Computed values

When MoAs2 (C2) is measured, the volume is 16.77 Å³/atom (diffraction). PET-MAD-S 1.6 (machine-learned potential) predicts that molybdenum diarsenide (MoAs2) in C2/m, monoclinic has a cell volume per atom of 17.2 Å^3/atom.

PBEsol predicts that Y4Ir7Pb6 in Im-3m, cubic (+0.5% uniaxial strain along [001]) has a cell volume per atom of 20.2 Å^3/atom.

HSE06 gives ordered CdS0.25Se0.5Te0.25 in P-4m2, tetragonal (+0.5% uniaxial strain along [001]) a cell volume per atom of 29.6 Å^3/atom.

GFN1-xTB (tight binding) predicts that Pb6SSe4Te in P3m1 (-2.4% biaxial strain in the (0001) plane) has a cell volume per atom of 26.1 Å^3/atom.

OFR2 gives ScTiPd6 in P4/mmm, tetragonal (+2% biaxial strain in the (001) plane) a cell volume per atom of 15.2 Å^3/atom.

PET-OMat-S (machine-learned potential) predicts that CaRuCuSi2 in I-4m2, tetragonal has a cell volume per atom of 16.5 Å^3/atom.

PBEsol gives ordered AgPdSb0.5As0.5 in P4mm, tetragonal a cell volume per atom of 17.6 Å^3/atom.

PET-OMat-S (machine-learned potential) gives SnCd3Se4 in Cmmm, orthorhombic a cell volume per atom of 24.7 Å^3/atom.